DFT results

Se in C2/m, at 4.5 GPa by PBE+D3(BJ) (remark: doubtful) → density of states within about 0.2 eV of the Fermi energy 0.147 states/eV per atom
Co₂Pt₂PbGe in P-6m2 by r²SCAN → density of states within about 0.2 eV of the Fermi energy 0.464 states/eV per atom, spin polarisation in the vicinity of the Fermi level -28.44 %, largest atomic spin magnetic moment 1.870 μ_B
ZrTaSiGe in Pmmm, at 12 GPa by rev-vdW-DF2 → density of states within about 0.2 eV of the Fermi energy 0.437 states/eV per atom
Pb₅C₄Ge in P3m1, at 2 GPa by r²SCAN → density of states within about 0.2 eV of the Fermi energy 0.217 states/eV per atom
ZnGeN₂ in P-6m2 by optB88-vdW → density of states within about 0.2 eV of the Fermi energy 0.491 states/eV per atom
purple gold (AuAl₂), at 12 GPa by PBE → density of states within about 0.2 eV of the Fermi energy 0.281 states/eV per atom, average v_F 11.27 10⁵ m/s
LiCu₂ in P6/mmm by PBEsol → density of states within about 0.2 eV of the Fermi energy 0.280 states/eV per atom, average v_F 9.863 10⁵ m/s
TaMoTe₄ in P-6m2, (0001)-plane biaxial strain: -2.4% by rev-vdW-DF2 → density of states within about 0.2 eV of the Fermi energy 0.669 states/eV per atom, mean in-plane stress σ_∥ (positive = tensile) -3.637 GPa
CrMoN2 in P-3m1 by PW91 → density of states within about 0.2 eV of the Fermi energy 0.654 states/eV per atom, average v_F 4.515 10⁵ m/s
WN in P63/mmc by PBE → density of states within about 0.2 eV of the Fermi energy 0.320 states/eV per atom
Ta₂S₅ in I4/mmm, at 3 GPa by LAK → density of states within about 0.2 eV of the Fermi energy 0.384 states/eV per atom
TaTi₂N₃ in P-6m2 by PBE → density of states within about 0.2 eV of the Fermi energy 0.583 states/eV per atom, spin polarisation in the vicinity of the Fermi level -0.68 %, largest atomic spin magnetic moment 0.426 μ_B, direction-averaged Drude plasma frequency 3.182 eV, basal-plane Drude plasma energy ħω_p 3.477 eV, Drude plasma frequency for light polarized along c 2.488 eV
β-LiAl in Fd-3m, +2% biaxial strain in the (111) plane by LDA (VWN) → density of states within about 0.2 eV of the Fermi energy 0.181 states/eV per atom, average v_F 5.653 10⁵ m/s
TaMoCN in P3m1 by r²SCAN → density of states within about 0.2 eV of the Fermi energy 0.252 states/eV per atom
IrSn₂ in Fm-3m, at 4 GPa by optB88-vdW → density of states within about 0.2 eV of the Fermi energy 0.453 states/eV per atom, average v_F 7.359 10⁵ m/s
VWN₂ in Pmm2, at 10 GPa by PBE → density of states within about 0.2 eV of the Fermi energy 0.457 states/eV per atom, average v_F 4.147 10⁵ m/s
Ni4GeSn in P-6m2, at 7.5 GPa by WC → density of states within about 0.2 eV of the Fermi energy 0.586 states/eV per atom
HfTa2NbC4 in Cmmm by LDA → density of states within about 0.2 eV of the Fermi energy 0.320 states/eV per atom
MoPtS₄, free-standing 2D crystal by revPBE → density of states within about 0.2 eV of the Fermi energy 0.732 states/eV per atom
TaNb2C3 in P-6m2, on the lattice of TaNb2N3 by LDA → density of states within about 0.2 eV of the Fermi energy 0.687 states/eV per atom
Au in Fm-3m, at 8 GPa by TPSS → density of states within about 0.2 eV of the Fermi energy 0.274 states/eV per atom, average v_F 13.73 10⁵ m/s, direction-averaged Drude plasma frequency 9.094 eV, ρ_0λ averaged over transport directions 8.280 10⁻¹⁶ Ω m² [experiment: Au (Fm-3m) at ambient pressure: plasma energy = 8.6 eV (Drude fit to optical data)]
B2 YZn in Pm-3m by PBEsol → density of states within about 0.2 eV of the Fermi energy 1.155 states/eV per atom, average v_F 2.881 10⁵ m/s, modulus of rigidity (Hill average) 35.23 GPa, Young's modulus E in the Hill approximation 89.90 GPa, C11 97.03 GPa, C12 51.75 GPa [experiment: C11 = 94 GPa, C12 = 46.5 GPa (single crystal, single-crystal measurement)]
CoAgSi₂ in Pmn2₁, in the unit cell of CoAgGe₂ by r²SCAN → density of states within about 0.2 eV of the Fermi energy 0.366 states/eV per atom
TiNbN₂ in Pmm2, in the unit cell of TiWN₂ by rSCAN → density of states within about 0.2 eV of the Fermi energy 0.561 states/eV per atom, average v_F 3.036 10⁵ m/s
MgIn₃ in Pm-3m by PBE+SOC → density of states within about 0.2 eV of the Fermi energy 0.395 states/eV per atom, average v_F 12.62 10⁵ m/s
CsCeO₂ in P4/mmm by r²SCAN (remark: doubtful: the run may have ended in a false, metastable or unconverged electronic or spin state) → density of states within about 0.2 eV of the Fermi energy 0.910 states/eV per atom, average v_F 1.492 10⁵ m/s, spin polarisation in the vicinity of the Fermi level 74.74 %, largest atomic spin magnetic moment 0.336 μ_B
Co₆TaGeSi in P-6, spin-polarized, FM by LDA → density of states within about 0.2 eV of the Fermi energy 1.125 states/eV per atom, spin polarisation in the vicinity of the Fermi level -22.09 %, largest atomic spin magnetic moment 0.510 μ_B
MnP-type IrSi by PBE → density of states within about 0.2 eV of the Fermi energy 0.386 states/eV per atom
PrNi₂Si₂ in I4/mmm by r2SCAN+rVV10 → density of states within about 0.2 eV of the Fermi energy 0.731 states/eV per atom, spin polarisation in the vicinity of the Fermi level 4.78 %, largest atomic spin magnetic moment 2.027 μ_B
Sn in P6₃/mmc by PBE+D3 → density of states within about 0.2 eV of the Fermi energy 0.051 states/eV per atom, total energy with respect to the diamond structure 7.21 meV per atom
LiScFe2O4 in P4/mmm by r²SCAN → density of states within about 0.2 eV of the Fermi energy 0.266 states/eV per atom, spin polarisation in the vicinity of the Fermi level -57.44 %, largest atomic spin magnetic moment 3.164 μ_B
PbVCSn in Pmm2, at 10 GPa by r²SCAN → density of states within about 0.2 eV of the Fermi energy 0.508 states/eV per atom